- ScNi2Pb (space group Fm-3m): DFT (r2SCAN) DOS within ~0.2 eV of E_F 0.587 states/eV per atom, average v_F 4.183 10⁵ m/s
- Mg2ZnHgS4 (space group P-42m): hybrid DFT (HSE06) (remark: without LO-TO splitting) highest phonon wavenumber at q = 0 (without LO–TO splitting) 348 cm^-1
- orthorhombic Ca3SnF2 (space group Cmcm), (001) in-plane biaxial strain of -0.8%: DFT (r2SCAN) volume per atom 22.6 Å³/atom
- orthorhombic CaPdO3 (space group Cmcm): DFT (r2SCAN) (remark: doubtful) mean electronic dielectric constant ε_∞ 8.132, n_avg (long-wavelength limit, mean over directions) 2.852
- tetragonal IrCuZnAl (space group I-4m2): DFT (r2SCAN) volume per atom 13.2 Å³/atom
- cubic MgHfPtZn (space group F-43m), pressurized to 5 GPa: PBEsol+SOC volume per atom 16.0 Å³/atom
- monoclinic Na2LaScSeS3 (space group Pm): r2SCAN+SOC hole effective mass (harmonic mean over directions) 0.667 m_0
- tetragonal In2SrF4 (space group I4/mmm): vdW-DF2 (remark: doubtful) average electron effective mass 0.69 m_0
- TaW3 (space group Immm): SevenNet-l3i5 (machine-learned potential) volume per atom 16.5 Å³/atom
- tetragonal MgTaCo2 (space group P4/mmm): r2SCAN+SOC DOS within ~0.2 eV of E_F 0.468 states/eV per atom, maximum local spin moment 0.997 μ_B, maximum on-site orbital magnetic moment (absolute value) 0.036 μ_B
- rhombohedral Cu3Pd (space group R-3m): hybrid DFT (HSE06) volume per atom 13.0 Å³/atom; vs lab value: Cu3Pd (P4/mmm): volume = 12.50 Å³/atom (diffraction)
- orthorhombic Be2SbN3 (space group Cmc2_1), pressurized to 10 GPa: hybrid DFT (HSE06) calculated smallest valence-to-conduction band gap at the same k-point 3.372 eV
- orthorhombic Ta2Ru3Al (space group Cmmm): DFT (r2SCAN) ρ(300 K) 77.0 uOhm cm
- Ca2Ag3Au (space group R-3m): DFT (r2SCAN) volumetric mass density 7.639 g cm⁻³, mean nearest-neighbour distance 2.996 Å, unit-cell edge length a 5.651 Å, unit-cell parameter c 14.16 Å, ⟨d⟩ from the Ag site to its 6 NNs 2.840 Å
- rocksaline MgMoN2, ε_[0001] = +1%, uniaxial: PET-OMat-S (machine-learned potential) strain energy per atom 1.367 meV atom⁻¹, uniaxial stress (tension positive) 4.369 GPa
- TiMoGeC3 (space group P3m1), -1.6% biaxial strain in the (0001) plane: hybrid DFT (HSE06) calculated band gap E_g 0.00 eV
- hexagonal Nb4InC2Se (space group P-6m2): SevenNet-l3i5 (machine-learned potential) elastic constant C44 51.27 GPa, VRH Poisson's ratio 0.321, longitudinal wave velocity of the polycrystalline aggregate 5.269 km s⁻¹, transverse acoustic velocity v_T in polycrystalline form 2.708 km s⁻¹, Debye temperature (elastic) 362.0 K
- tetragonal ordered La3Zn2Al0.5In0.5 (space group I4/mmm): DFT (r2SCAN) DOS within ~0.4 eV of E_F 0.883 states/eV per atom
- Hf2TiS6 (space group R-3): rVV10 max. Γ phonon freq. (computed cell) 328.3 cm^-1
- orthorhombic CoB (space group Pnma), (001) in-plane biaxial strain of +0.8%: HISS volume per atom 7.3 Å³/atom; vs lab value: unstrained CoB (Pnma): volume = 7.86 Å³/atom (diffraction)
- trigonal Cs2LiInCl6 (space group P-3m1): r2SCAN+D3(BJ)-ATM total (electronic + ionic) dielectric constant 7.1
- monoclinic Sc4CO (space group P2/m): optB86b-vdW (remark: doubtful: the cells may differ in a second way, such as a distortion that only some of them made, so their differences needn't come from the stated change) DOS within ~0.2 eV of E_F 0.986 states/eV per atom
- monoclinic ordered CdSiP1.5As0.5 (space group C2): DFT (r2SCAN) average distance d_avg from Cd to the 4 nearest atoms 2.588 Å
- trigonal Zr2Sn2PtS10 (space group P-3m1), pressurized to 1 GPa: HSE06+D3(BJ) (remark: without LO-TO splitting) highest phonon wavenumber at q = 0 (without LO–TO splitting) 388 cm^-1